r2SCAN gives CrCs3O8 (space group I-42m) an E_form of -1.28 eV/atom. SCAN+rVV10 gives Y2O (space group P-3m1) (on the lattice of Sc2O) a density of states N(E) averaged over approximately E_F ± 0.2 eV of 0.780 states/eV per atom and an average Fermi velocity of 2.591 10⁵ m/s. In the lab, unstrained CsH5O8P2 (P-1) shows a volume of 12.22 Å³/atom (diffraction). PET-OMat-S+D3(BJ) (machine-learned potential) gives CsH5O8P2 (space group P-1) (+1.5% (100) biaxial strain) an atomic volume of 12.4 A^3/atom. r2SCAN gives AuF6GaNa2 (space group C2/m) (+0.5% (100) biaxial strain) an E_strain of -0.076 meV per atom and a mean in-plane stress σ_∥ (positive = tensile) of 0.272 GPa. PBEsol predicts that CoCrPt6 (space group P4mm) (+2% biaxial strain in (001), no Poisson relaxation) has a magnetic moment of 0.00 Bohr magnetons per atom. v2-sregTM predicts that Al5Cr2Cu4In3 (space group C2) has a magnetic moment of 0.45 Bohr magnetons per atom. PBEsol predicts that As5Ga3In3P (space group R3) (uniaxially strained by +1% along [0001]) has an atomic volume of 25.1 A^3/atom. OFR2 predicts that SrPt2GaAl (space group I-4m2) has an atomic volume of 19.6 A^3/atom.